Calculated properties

β-manganese orthogermanate was studied in r2SCAN+U, where its bulk-to-shear modulus ratio equals 2.51, its longitudinal acoustic velocity equals 6.87 km/s, its shear wave velocity equals 3.51 km/s, its Debye-averaged speed of sound equals 3.93 km/s, its θ_D equals 519 K and its glass limit of κ_lat equals 1.5 W/(m·K). When it is measured, the longitudinal speed of sound is 7.2 km/s (polycrystal, 97.9% dense, ultrasonic pulse superposition) and the transverse speed of sound is 3.68 km/s (polycrystal, 97.9% dense, ultrasonic pulse superposition).
Within r2SCAN, SrAu2In [P63/mmc] (remark: metallic, and in good metals electrons carry most of the heat) is found to have a bulk-to-shear modulus ratio of 2.23, a longitudinal acoustic velocity of 2.77 km/s, a shear wave velocity of 1.47 km/s, a Debye-averaged speed of sound of 1.64 km/s, a θ_D of 168 K and a glass limit of κ_lat of 0.37 W/(m·K).